{"formula": "V2SnSb", "sg": "Pmma", "case": "2 + 2 superlattice", "xc": "PBEsol+DMFT", "largest long-lived d-shell local moment in the paramagnetic state [μB]": 0.351, "largest equal-time local magnetic moment of any d shell [μB]": 1.940, "effective mass enhancement": 1.387}
{"formula": "VTe₂ (vanadium(IV) telluride)", "sg": "#164", "xc": "rVV10", "cell length a [Å]": 3.759, "c lattice constant [Å]": 6.552, "density [g/cm^3]": 6.340, "mean nearest-neighbor separation [Å]": 2.746, "average distance from V to its 6 nearest neighbors [Å]": 2.746, "measured": "a = 3.689, c = 6.405 Å (CdI2 type)"}
{"formula": "Zr₂Fe", "sg": "#139", "xc": "MS-B86bl", "ΔHf [eV/atom]": -0.11}
{"formula": "HfNbPt₂Si₂", "sg": "#31", "xc": "PET-MAD-S 1.6 (machine-learned potential)", "θD^el [K]": 335.9}
{"formula": "MgAl₂Se₂S₂", "sg": "#81", "case": "2 + 2 superlattice", "xc": "DFT (r2SCAN)", "average electron effective mass [m_e]": 0.50}
{"formula": "IrCo₄", "sg": "#87", "xc": "DFT-PBEsol", "remark": "doubtful", "density of states N(E) averaged over approximately EF ± 0.4 eV [states/eV per atom]": 1.566}
{"formula": "D022 NbPd₃", "sg": "#139", "xc": "hybrid DFT (HSE06)", "theoretical energy gap [eV]": 0.00}
{"formula": "HfZrCuAgSn₄", "sg": "#25", "case": "1 + 1 superlattice", "xc": "DFT-PBEsol", "ΔHf [eV/atom]": -0.32}
{"formula": "wurtzite-derived Mg₂PN₃", "xc": "DFT (r2SCAN)", "ΔHf [eV/atom]": -1.19}
{"formula": "MnCu2Ag2ZnAl2", "sg": "P4/mmm", "case": "2 + 2 superlattice", "xc": "DFT-PBEsol", "magnetic moment per atom [μB/atom]": 0.43}
{"formula": "Ga₂Te₃ (gallium sesquitelluride)", "sg": "#109", "xc": "WC", "average electron effective mass [m_e]": 0.33, "measured": "Ga2Te3 (α, cubic, F-43m): electron mass = 0.39 m_e"}
{"formula": "YIrAs", "sg": "#109", "xc": "PET-MAD-S 1.6 (machine-learned potential)", "elastic constant C44 [GPa]": 33.70, "highest zone-center phonon frequency of the computed cell [cm^-1]": 268.3, "VRH Poisson's ratio": 0.391, "aggregate compressional wave velocity VP [km s⁻¹]": 4.267, "transverse acoustic velocity vT in polycrystalline form [km s⁻¹]": 1.808, "θD^el [K]": 223.6}
{"formula": "K₂Na₂PoTe", "sg": "#99", "case": "1 + 1 superlattice", "xc": "PBEsol+D3", "remark": "doubtful", "harmonic mean of the directional hole effective masses [m_e]": 0.551}
{"formula": "LaAlTeSe", "sg": "#6", "case": "1 + 1 superlattice", "xc": "DFT-PBEsol", "transverse acoustic velocity vT in polycrystalline form [km s⁻¹]": 2.365, "θD^el [K]": 262.4}
{"formula": "Hf4Ga2BC", "sg": "R3m", "case": "1 + 1 superlattice", "xc": "DFT (r2SCAN)", "atomic volume [Å³/atom]": 16.9}
{"formula": "HfZrTi2Te8", "sg": "P2/m", "case": "1 + 1 superlattice", "xc": "HSE06+D3(BJ)", "remark": "doubtful: it includes the strain energy of another functional's geometry", "ΔHf [eV/atom]": -0.88}
{"formula": "Cu2CdGeS4", "sg": "I-42m", "xc": "PET-OMAD-S (machine-learned potential)", "elastic constant C44 [GPa]": 37.26, "highest zone-center phonon frequency of the computed cell [cm^-1]": 366.0, "VRH Poisson's ratio": 0.343, "aggregate compressional wave velocity VP [km s⁻¹]": 4.884, "transverse acoustic velocity vT in polycrystalline form [km s⁻¹]": 2.386, "θD^el [K]": 297.3}
{"formula": "Sr₄Pt₂AuZn", "sg": "#187", "xc": "PET-OMat-S (machine-learned potential)", "bulk modulus B [GPa]": 26}
{"formula": "Al₂Te₃ (dialuminum tritelluride)", "sg": "#109", "xc": "WC", "average electron effective mass [m_e]": 0.36}
{"formula": "cubic Laves phase TaCr₂", "xc": "DFT (r2SCAN)", "ΔHf [eV/atom]": 0.07, "measured": "formation enthalpy = -26.99 kJ/mol (298 K, heat capacity combined with earlier thermochemical measurements)"}
{"formula": "Ti₃Sb", "sg": "#63", "xc": "OFR2", "theoretical energy gap [eV]": 0.00, "measured": "Ti3Sb (phase not stated): band gap = 0 eV (a metal, no gap)"}
{"formula": "Cs₂Zn₂AsP", "sg": "#164", "case": "2 + 2 superlattice", "xc": "PET-OMAD-S (machine-learned potential)", "G_VRH [GPa]": 23.87, "Hill Young's modulus EH [GPa]": 57.83, "VRH Poisson's ratio": 0.211, "aggregate compressional wave velocity VP [km s⁻¹]": 3.664, "transverse acoustic velocity vT in polycrystalline form [km s⁻¹]": 2.217, "θD^el [K]": 238.5}
{"formula": "Cs2MoI3Br3", "sg": "P-3m1", "case": "2 + 2 superlattice", "xc": "PET-OMat-S (machine-learned potential)", "atomic volume [Å³/atom]": 42.6}
{"formula": "Mo₄C₃", "sg": "#166", "xc": "DFT-PBEsol", "theoretical energy gap [eV]": 0.00}
{"formula": "SnSiO₄", "sg": "#88", "xc": "hybrid DFT (HSE06)", "theoretical energy gap [eV]": 3.93}
{"formula": "CdZn₂SeTe₂", "sg": "#21", "xc": "optB88-vdW", "density of states N(E) averaged over approximately EF ± 0.4 eV [states/eV per atom]": 0.054}
{"formula": "K₆OSeS", "sg": "#156", "case": "1 + 1 superlattice", "xc": "mTASK", "average electron effective mass [m_e]": 0.58}
{"formula": "Ni₂In₃", "sg": "#164", "xc": "PET-OMat-S (machine-learned potential)", "atomic volume [Å³/atom]": 18.2, "measured": "volume = 17.65 Å³/atom (diffraction)"}
{"formula": "GdLuTi₄Ir₄", "sg": "#123", "case": "1 + 1 superlattice", "xc": "DFT (r2SCAN)", "atomic volume [Å³/atom]": 19.1}
{"formula": "Zr₂Mn₂Co₂SnPb", "sg": "#31", "case": "2 + 2 superlattice", "xc": "r2SCAN+rVV10", "remark": "doubtful: the cells may be in different spin or electronic states, so their differences needn't come from the stated change", "ΔHf [eV/atom]": -0.12}
{"formula": "ScBi (scandium monobismuthide)", "sg": "#194", "xc": "vdW-DF-cx", "density of states N(E) averaged over approximately EF ± 0.4 eV [states/eV per atom]": 0.281}
{"formula": "NiIn₂", "sg": "#140", "xc": "hybrid DFT (HSE06)", "density of states N(E) averaged over approximately EF ± 0.4 eV [states/eV per atom]": 0.316}